Benchmark for NaAgV2O4F4 (P2/c)

Volume. Calculations give 12.32 Å³/atom with r²SCAN. Experiment gives 12.42 Å³/atom (100 K, diffraction).